Simulation summary

| Compound | Symmetry | Case | Functional | Remark | Result | observed |
|---|---|---|---|---|---|---|
| cadmium sulfide (CdS) | P6$_3$mc | - | PET-MAD-S 1.6 (machine-learned potential) | - | volume 25.4 Å³ per atom | CdS (F-43m): volume = 24.81 Å³/atom (diffraction) |
| B2 RuAl | Pm-3m | - | PBE | - | density of states within about 0.2 eV of the Fermi level 0.813 states/eV per atom; mean Fermi velocity 5.455 10⁵ m/s; Drude plasma energy (mean over directions) 7.689 eV; resistivity times mean free path, ρλ (mean over directions) 5.623 10⁻¹⁶ Ω m² | - |
| Ti-Ta-Cu-Pt compound Ti$_2$TaCu$_6$Pt$_3$ | Pmm2 | - | EAM (force field) | doubtful: it relaxed to a cell whose proportions differ from the given one's by over 8% | bulk modulus 149 GPa | - |
| VP$_2$O$_7$ | P2$_1$ | +2.4% (100) biaxial strain | SevenNet-0 (machine-learned potential) | - | energy relative to the unstrained cell 4.092 meV/atom; mean in-plane stress, positive in tension 2.271 GPa | - |
| zirconium platinum sulfide (ZrPtS$_4$) | P2/m | - | PBE+D3(BJ) | - | mean electron effective mass 0.45 electron masses | - |
| HgZn2Sn | F-43m | - | PET-OMat-S (machine-learned potential) | without LO-TO splitting | highest zone-center phonon frequency 74 cm⁻¹ | - |
| Bi$_2$TeSe | P3m1 | uniaxial strain ε = -3% along [1$\bar{1}$00] | PBE+D3(BJ) | - | volume 30.9 Å³ per atom | - |
| Pb$_2$MgS$_2$Se | P$\bar{3}$m1 | - | PBE | - | volume 24.8 Å³ per atom | - |
| ZrSi$_3$O$_8$ | P$\bar{4}$m2 | -3% (001) biaxial strain | PBEsol | - | strain normal to the (001) plane 4.042 % | - |
| Cs$_2$PbGeI$_6$ | P4/mmm | P = 6 GPa | PBE | - | change in volume -20.23 % | - |
| In$_2$GaPAs$_2$ | Imm2 | - | PBEsol | - | formation energy -0.22 eV per atom | - |
| anti-K2NiF4-type Sr$_4$P$_2$O | - | +4.5% (001) biaxial strain | revPBE+D3(BJ) | - | theoretical smallest direct gap 1.229 eV | - |
| cobalt nickel silicide (CoNi$_3$Si$_8$) | P4/mmm | +2% (001) biaxial strain | PET-OMAD-S (machine-learned potential) | - | volume 13.1 Å³ per atom | - |
| BaZnVO4 | I4mm, no. 107 | - | LDA | - | volume 13.4 Å³ per atom | - |
| zirconium titanium nitride (ZrTi$_2$N$_3$) | Immm | -2% (001) biaxial strain | r2SCAN+rVV10 | - | density of states within about 0.2 eV of the Fermi level 0.402 states/eV per atom | - |
| sodium scandium selenide (NaScSe$_2$) | I4$_1$/amd | - | PBE | - | density 4.087 g/cm³; mean distance to the nearest neighbour 2.712 Å; lattice constant a 5.621 Å; lattice constant c 11.62 Å; mean distance from the Na site to its 4 nearest neighbours 2.820 Å | - |
| Pt$_5$PdGe$_2$Si | Amm2 | - | PBEsol | - | volume 14.8 Å³ per atom | - |
| ZrSiO$_4$ | Cmmm | lattice fixed to that of GeSiO$_4$ | PBE | - | lowest optical phonon at the zone centre (negative if imaginary) -174.6 cm⁻¹ | - |
| YLuSi2O7 | C2 | +2.25% uniaxial strain along [010], other dimensions held | HSE06@PBE | - | theoretical smallest direct gap 6.619 eV | - |
| GaHO$_2$ | - | atomically thin sheet | PET-OMAD-S (machine-learned potential) | without LO-TO splitting | highest zone-center phonon frequency 1339 cm⁻¹ | - |
| calcium magnesium germanide (CaMgGe) | F$\bar{4}$3m | - | PBE | - | mean electron effective mass 0.34 electron masses | - |
| yttrium indium aluminum nitride (YInAl$_2$N$_4$) | R3m | - | WC | doubtful: it includes the strain energy of another functional's geometry | formation energy -1.10 eV per atom | - |
| Y2Ru3Fe3Si4 | P2/m | - | PET-OMat-S (machine-learned potential) | - | formation energy -0.61 eV per atom | - |
| Cs$_2$CaH$_2$Cl$_2$ | P4/mmm | - | PBE+D3(BJ) | - | formation energy -1.35 eV per atom | - |
| platinum nickel germanide (PtNiGe$_3$) | P3m1 | - | LDA | - | theoretical band gap 0.00 eV | - |
| PdH | Fm-3m | +0.8% biaxial strain in the (001) plane | r2SCAN | - | density 10.28 g/cm³; mean distance to the nearest neighbour 2.026 Å; shortest distance from Pd to its first shell of neighbours 2.026 Å; longest distance from Pd to its first shell of neighbours 2.070 Å; strain normal to the (001) plane -1.309 % | - |
| tantalum vanadium oxide (TaVO$_5$) | Pm | P = 12 GPa | PBE | - | theoretical smallest direct gap 1.579 eV | - |
| Ge$_3$N$_4$ | P31c | - | PBE+D3 | doubtful: it includes the strain energy of another functional's geometry | formation energy -0.07 eV per atom | Ge3N4 (phase not stated): formation enthalpy = -61.9 kJ/mol (298 K) |
| B2 CoFe | Pm$\bar{3}$m | - | MS2 | - | net magnetic moment 2.37 μB per atom | saturation moment per atom = 2.4 μB (nearly complete atomic order) |
| Co6GeSi5 | Pmm2 | -2.25% uniaxial strain along [001], other dimensions held | CHGNet 0.3.0 (machine-learned potential) | doubtful: it relaxed to a cell whose proportions differ from the given one's by over 8% | energy relative to the unstrained cell 1.346 meV/atom; uniaxial stress, positive in tension -1.944 GPa | - |
| potassium zinc cobalt fluoride (KZnCoF$_6$) | C2/m | - | PBE+U | - | net magnetic moment 0.00 μB per atom | - |
| breithauptite (NiSb) | P63/mmc | +2% uniaxial strain along [0001] | LAK | - | volume 18.3 Å³ per atom | unstrained NiSb (P63/mmc): volume = 17.28 Å³/atom (diffraction) |